Calculated properties

## AgAuLa in I4mm
DFT-PBEsol results
formation energy from the elements: -0.5 eV/atom

## ordered ZrS$_{0.2}$SeTe$_{0.8}$ in P3m1
HSE06+D3(BJ) results
remark: doubtful: it includes the strain energy of another functional's geometry
formation energy from the elements: -1.4 eV/atom

## B$_3$Al$_4$As$_6$P in Imm2
DFT-PBEsol results
formation energy from the elements: -0.1 eV/atom

## K3BBi2 in C2/c
PET-MAD-S 1.6 (machine-learned potential) results
formation energy from the elements: -0.2 eV/atom

## C$_4$H$_9$As$_7$ in P2$_1$/m
HSE06+D3(BJ) results
formation energy from the elements: 0.3 eV/atom

## Mn5Fe4Pd in P4/mmm
PET-OMat-S (machine-learned potential) results
formation energy from the elements: 0.1 eV/atom

## CuSrBaAsO in Cm
DFT-r2SCAN results
formation energy from the elements: -1.6 eV/atom

## ordered Mg$_{0.25}$Cd$_{0.25}$Hg$_{0.5}$Se in R3m
DFT-HSE06 results
formation energy from the elements: -0.7 eV/atom

## HgNiC4N4S4 in I-4
DFT-r2SCAN results
formation energy from the elements: 0.2 eV/atom

## MgCdGe2O4 in Pmm2
SevenNet-0+D3(BJ) (machine-learned potential) results
remark: doubtful: it relaxed to a cell whose proportions differ from the given one's by over 8%
formation energy from the elements: -1.4 eV/atom

## Ag$_4$HfSc$_3$ in I4/mmm, I4/mmm-ordered, unlike-pair fraction 42%
AM05 results
remark: doubtful: it includes the strain energy of another functional's geometry
formation energy from the elements: -0.2 eV/atom

## AgAuTi$_2$ in Pmma
DFT-PBEsol results
formation energy from the elements: -0.3 eV/atom

## LuMg$_5$ in P4/mmm
optPBE-vdW results
formation energy from the elements: 0.0 eV/atom

## Al$_2$CuRh$_3$ in P3m1
DFT (LDA) results
formation energy from the elements: -0.4 eV/atom

## In$_6$NiCoPd$_4$ in I4/mmm
DFT-r2SCAN results
formation energy from the elements: -0.4 eV/atom

## NiGeO3 in R-3, R-3 order with 62% unlike pairs
N12 results
remark: not the ground state; doubtful: it includes the strain energy of another functional's geometry
formation energy from the elements: -1.1 eV/atom

## ordered ZnS$_{0.5}$Se$_{0.5}$ in Cm
DFT (LDA) results
remark: doubtful: it includes the strain energy of another functional's geometry
formation energy from the elements: -0.8 eV/atom

## ZnSrSi in P-6m2
DFT-HSE06 results
formation energy from the elements: -0.4 eV/atom

## Cu3PSe4 in I-42m
DFT-PBEsol results
formation energy from the elements: -0.1 eV/atom

## Sn$_2$Te in C2/m
DFT-PBEsol results
formation energy from the elements: -0.1 eV/atom

## dinickel phosphide (Ni$_2$P) in I4/mcm
DFT-PBEsol results
formation energy from the elements: -0.3 eV/atom
observed: Ni2P (hexagonal, P-62m): formation enthalpy -184.9 kJ/mol (298 K)

## Bi2AsSeCl in I-4m2
DFT-PBEsol results
formation energy from the elements: 0.0 eV/atom

## IrNiAg3Ru2 in Cm
DFT-PBEsol results
formation energy from the elements: 0.5 eV/atom

## FeK$_2$Se$_2$O$_6$ in R-3m
OFR2 results
remark: doubtful: it includes the strain energy of another functional's geometry
formation energy from the elements: -1.3 eV/atom

## calcium magnesium oxide (CaMgO$_2$) in Pmmn
MS0 results
remark: doubtful: it includes the strain energy of another functional's geometry
formation energy from the elements: -2.9 eV/atom

## Cd$_2$Ag$_3$LiGe$_2$S$_4$Se$_4$ in C2
DFT-r2SCAN results
formation energy from the elements: -0.5 eV/atom

## SnHf$_2$S$_2$Se$_4$ in P3m1
PET-OMat-S+D3(BJ) (machine-learned potential) results
formation energy from the elements: -1.1 eV/atom

## KAuCl4 (potassium chloroaurate) in P2_1/c, no. 14
DFT (LDA) results
formation energy from the elements: -1.1 eV/atom
observed: formation enthalpy -609 kJ/mol (isoperibol solution calorimetry)

## MoHf$_4$N$_3$ in P6$_3$/mmc
DFT-r2SCAN results
formation energy from the elements: -1.4 eV/atom

## Tl3AgH4 in Imm2
DFT-PBEsol results
formation energy from the elements: 0.3 eV/atom

## rock-salt lutetium bismuthide in Fm-3m
DFT-r2SCAN results
formation energy from the elements: -0.9 eV/atom

## AgHfF$_6$ in R-3
SevenNet-0 (machine-learned potential) results
formation energy from the elements: -2.8 eV/atom